{"formula": "tetragonal LaZnPO", "sg": "P4/nmm, No. 129", "xc": "DFT-r2SCAN", "cell volume per atom [Å^3/atom]": 18.1}
{"formula": "PaRe2", "sg": "Fd-3m", "xc": "DFT-r2SCAN", "cell volume per atom [Å^3/atom]": 18.6}
{"formula": "CsBePO4", "sg": "Pnma", "xc": "r2SCAN+rVV10", "cell volume per atom [Å^3/atom]": 13.9, "experiment": "volume = 14.15 Å³/atom (diffraction)"}
{"formula": "orthorhombic CsBi3O4I2", "sg": "Amm2, No. 38", "xc": "DFT-HSE06", "cell volume per atom [Å^3/atom]": 25.8}